Ta2PdS6 [C2/m] by PBE+D3(BJ) -> lattice parameter along the a axis 11.59 Å, b lattice parameter 3.245 Å, lattice parameter c 9.839 Å, theoretical density 6.534 g/cm3, average nearest-neighbor distance 2.400 Å, conventional unit cell angle β 114.8 deg [lab value: a = 11.787, b = 3.272, c = 9.971 Å (diffraction, on the paper's own axes)]
Si₂CSn [R3m] by GGA-PBE -> lattice parameter along the a axis 3.722 Å, lattice parameter c 18.39 Å
anti-ThCr2Si2-type BiLa₂O₂, neodymium substituting for lanthanum, 1 in every 10 substituted by GGA-PBEsol -> lattice parameter along the a axis 4.022 Å, lattice parameter c 13.99 Å, average bond length at the dopant site (4 nearest neighbors) 2.304 Å, relative change in volume per atom -0.779 %
germanium monotelluride (GeTe), ultrathin sheet by GGA-PBE -> lattice parameter along the a axis 4.245 Å, average nearest-neighbor distance 2.732 Å, z_max − z_min of the atomic positions 3.034 Å, average distance from Te to its 3 nearest neighbors 2.832 Å
zirconium carbide (Zr₃C₂) [R3m], silicon substituting for carbon (site 1 of 2), doped with 7.14% silicon by GGA-PBE -> lattice parameter along the a axis 3.383 Å, lattice parameter c 24.46 Å, average bond length at the dopant site (6 nearest neighbors) 2.549 Å, relative change in volume per atom 2.329 %
Ga₇P₄As₃ [R3], zinc substituting for gallium (site 1 of 3), 1 in every 14 substituted by GGA-PBEsol -> lattice parameter along the a axis 10.31 Å, lattice parameter c 9.609 Å, average bond length at the dopant site (4 nearest neighbors) 2.376 Å, relative change in volume per atom -0.335 %
Al₂SbBi [R3m] by LDA -> lattice parameter along the a axis 4.376 Å, lattice parameter c 21.45 Å
SnGeSeTe [Pm] by rev-vdW-DF2 -> lattice parameter along the a axis 4.606 Å, b lattice parameter 4.168 Å, lattice parameter c 11.58 Å, theoretical density 5.946 g/cm3, average nearest-neighbor distance 2.733 Å, conventional unit cell angle β 90.55 deg